crystal & space group & case & theory & result & measured \\
\hline
Cd2ZnSeTe2 & P3m1 & S substituting for Se, 1 in 4 & PBEsol & a 4.383 Å; length of lattice vector c 10.76 Å; mean distance between the dopant and its 4 nearest neighbours 2.569 Å; per-atom volume change ΔV/V$_{0}$ -1.032 % & - \\
ordered Ge$_{0.25}$Si$_{0.75}$O$_{2}$ & No. 65 & substitutional B on the Si site (site 1 of 2), 1 in 6 & PBEsol & a 6.041 Å; length of lattice vector b 6.006 Å; length of lattice vector c 5.437 Å; mean distance between the dopant and its 6 nearest neighbours 1.829 Å; per-atom volume change ΔV/V$_{0}$ -0.219 % & - \\
Sb$_{2}$SeTe$_{2}$ & No. 160 & substitutional Ti on the Sb site (next to 3 Se and 3 Te), 1 in 14 & r2SCAN+D3(BJ) & a 4.183 Å; length of lattice vector c 29.89 Å; mean distance between the dopant and its 6 nearest neighbours 2.761 Å; per-atom volume change ΔV/V$_{0}$ -1.245 % & - \\
WOS & No. 65 & - & PBEsol & a 6.915 Å; length of lattice vector b 8.407 Å; length of lattice vector c 2.916 Å; theoretical density 9.085 g cm⁻³; average nearest-neighbor distance 2.119 Å; minimum interatomic distance 1.992 Å & - \\
ordered In$_{0.5}$Ga$_{0.5}$As$_{0.5}$P$_{0.5}$ & No. 156 & - & PBE & a 4.131 Å; length of lattice vector c 6.802 Å; theoretical density 4.797 g cm⁻³; average nearest-neighbor distance 2.467 Å; minimum interatomic distance 2.395 Å & - \\
HfZrSi2O8 & I-4m2 & Ge substituting for Si (site 1 of 2), 1 in 6 & PBEsol & a 6.605 Å; length of lattice vector c 6.020 Å; mean distance between the dopant and its 4 nearest neighbours 1.732 Å; per-atom volume change ΔV/V$_{0}$ 1.263 % & - \\
orthorhombic magnesium silicon nitride & - & - & LDA & a 5.246 Å; length of lattice vector b 6.421 Å; length of lattice vector c 4.960 Å & a = 5.272, b = 6.473, c = 4.986 Å (300 K, time-of-flight neutron powder diffraction, on the paper's own axes) \\
PdSeS & No. 19 & substitutional N on the S site, 25% N & PBEsol & a 5.544 Å; length of lattice vector b 5.622 Å; mean distance between the dopant and its 3 nearest neighbours 2.019 Å; per-atom volume change ΔV/V$_{0}$ -8.183 % & - \\
Al$_{3}$B$_{5}$N$_{8}$ & No. 8 & - & r2SCAN & a 18.21 Å; length of lattice vector b 2.768 Å; length of lattice vector c 4.817 Å & - \\
titanium niobium oxide (TiNbO$_{4}$) & No. 44 & substitutional N on the O site (next to 2 Nb and 1 Ti), 12.5% N & r2SCAN & a 3.907 Å; length of lattice vector b 6.170 Å; length of lattice vector c 8.944 Å; mean distance between the dopant and its 3 nearest neighbours 1.960 Å; per-atom volume change ΔV/V$_{0}$ -1.016 % & - \\
ordered Ge$_{0.5}$Si$_{0.5}$O$_{2}$ & No. 20 & substitutional In on the Si site, 1 in 4 & PBEsol & a 7.299 Å; length of lattice vector b 7.145 Å; length of lattice vector c 7.179 Å; mean distance between the dopant and its 4 nearest neighbours 2.027 Å; per-atom volume change ΔV/V$_{0}$ 6.970 % & - \\
scandium aluminate (ScAlO$_{3}$) & No. 161 & substitutional Pb on the Al site, 25% Pb & r2SCAN & a 5.200 Å; length of lattice vector c 13.95 Å; mean distance between the dopant and its 6 nearest neighbours 2.325 Å; per-atom volume change ΔV/V$_{0}$ 11.62 % & - \\